Calculated properties

Pt$_{4}$ZnGa$_{3}$Ge$_{4}$ [P-43m] was studied in PBEsol, where its mean density of states in a window of roughly ±0.4 eV centred on E$_{F}$ equals 0.324 states/eV per atom.

Within r2SCAN, Sr$_{2}$N$_{2}$H [C2/c] is found to have a mean density of states in a window of roughly ±0.4 eV centred on E$_{F}$ of 0.386 states/eV per atom.

La$_{6}$Zn$_{4}$AlSi [I4/mmm] was studied in r²SCAN+SOC, where its mean density of states in a window of roughly ±0.4 eV centred on E$_{F}$ equals 0.794 states/eV per atom.

Within r2SCAN, Sc2Pd2AgAu [Amm2] is found to have a mean density of states in a window of roughly ±0.4 eV centred on E$_{F}$ of 0.507 states/eV per atom, a highest Γ-point phonon frequency of the simulation cell of 241.1 cm^-1 and a mixing enthalpy with respect to I4mm ScPdAg and I4mm ScPdAu of -6.611 meV/atom.

Within HSE06, L12 NbCo$_{3}$ [Pm-3m] is found to have a mean density of states in a window of roughly ±0.4 eV centred on E$_{F}$ of 0.414 states/eV per atom.

Within rSCAN, Y$_{2}$ZrP$_{3}$ [Fmmm] is found to have a mean density of states in a window of roughly ±0.4 eV centred on E$_{F}$ of 0.267 states/eV per atom.

La$_{2}$W$_{4}$SiGe$_{3}$C$_{2}$ [I4mm] (+0.8% strain applied along the [110] axis) was studied in rMS-RPBEl, where its mean density of states in a window of roughly ±0.4 eV centred on E$_{F}$ equals 0.447 states/eV per atom.

Within WC, LaSc$_{2}$In$_{2}$Ga [I4/mmm] is found to have a mean density of states in a window of roughly ±0.4 eV centred on E$_{F}$ of 0.721 states/eV per atom.

Within r²SCAN+SOC, PVO4 [I41/amd] is found to have a mean density of states in a window of roughly ±0.4 eV centred on E$_{F}$ of 0.246 states/eV per atom, a maximum atom-resolved spin moment of 1.952 μ_B and a maximum absolute site-resolved orbital moment m$_{orb}$ of 0.043 μ_B. In experiments on PVO4 (Cmcm), the ordered moment is 0.8 μB (for V, 2 K, neutron powder diffraction).

Zr6SnSi [Pm-3] was studied in PBEsol, where its mean density of states in a window of roughly ±0.4 eV centred on E$_{F}$ equals 1.231 states/eV per atom, its polycrystalline shear modulus in the Voigt-Reuss-Hill approximation equals 43.56 GPa, its Young's modulus (Voigt–Reuss–Hill average) equals 115.9 GPa, its highest Γ-point phonon frequency of the simulation cell equals 229.9 cm^-1, its mixing enthalpy with respect to Pm-3n Zr$_{3}$Si and Pm-3n Zr$_{3}$Sn equals 15.71 meV/atom and its Poisson's ratio (Hill) equals 0.331.

Ti3TaSe6Te2 [P2/m] was studied in HSE06, where its mean density of states in a window of roughly ±0.4 eV centred on E$_{F}$ equals 0.313 states/eV per atom.

Within HSE06, Co$_{3}$Ni$_{5}$ [P2/m] (remark: doubtful: the cell isn't fully relaxed) is found to have a mean density of states in a window of roughly ±0.4 eV centred on E$_{F}$ of 0.338 states/eV per atom, a near-E$_{F}$ spin polarization of -39.62 % and a maximum atom-resolved spin moment of 2.180 μ_B.

Within TM, Ti$_{7}$VC$_{4}$ [R3m] is found to have a mean density of states in a window of roughly ±0.4 eV centred on E$_{F}$ of 0.621 states/eV per atom.

Within PBEsol, Y$_{3}$ZnAl$_{2}$ [P4/mmm] is found to have a mean density of states in a window of roughly ±0.4 eV centred on E$_{F}$ of 0.560 states/eV per atom.

BaSrMg$_{4}$Ag$_{6}$ [P6/mmm] ((10-10) biaxial strain, ε = +4.5%) was studied in HISS, where its mean density of states in a window of roughly ±0.4 eV centred on E$_{F}$ equals 0.398 states/eV per atom.

Within r2SCAN, TiMoHfC$_{3}$ [P3m1] is found to have a mean density of states in a window of roughly ±0.4 eV centred on E$_{F}$ of 0.331 states/eV per atom.

Sn5Ge4Pb3 [P3m1] was studied in LDA, where its mean density of states in a window of roughly ±0.4 eV centred on E$_{F}$ equals 0.181 states/eV per atom.

InGa$_{4}$As$_{2}$N$_{2}$Sb [Cm] was studied in SCAN+rVV10, where its mean density of states in a window of roughly ±0.4 eV centred on E$_{F}$ equals 0.092 states/eV per atom.

Within PBEsol, CoGe2 [Cmce] (+1.5% biaxial strain in the (100) plane) is found to have a mean density of states in a window of roughly ±0.4 eV centred on E$_{F}$ of 0.467 states/eV per atom, an E(ε) − E(0) of 5.137 meV/atom and an average in-plane stress (tensile positive) of 3.808 GPa.

Within PBEsol, NbMnCoGa [F-43m] is found to have a mean density of states in a window of roughly ±0.4 eV centred on E$_{F}$ of 0.596 states/eV per atom and a highest Γ-point phonon frequency of the simulation cell of 284.7 cm^-1.

pyrite-type SiAs2 [Pa-3] was studied in HSE06, where its mean density of states in a window of roughly ±0.4 eV centred on E$_{F}$ equals 0.122 states/eV per atom.

Within LDA, ScZrRuCu [Imm2] is found to have a mean density of states in a window of roughly ±0.4 eV centred on E$_{F}$ of 0.699 states/eV per atom.

Ag$_{2}$In [Cmcm] was studied in AM05, where its mean density of states in a window of roughly ±0.4 eV centred on E$_{F}$ equals 0.291 states/eV per atom.

V2Ru3In [P4/mmm] was studied in r²SCAN+rVV10, where its mean density of states in a window of roughly ±0.4 eV centred on E$_{F}$ equals 0.937 states/eV per atom.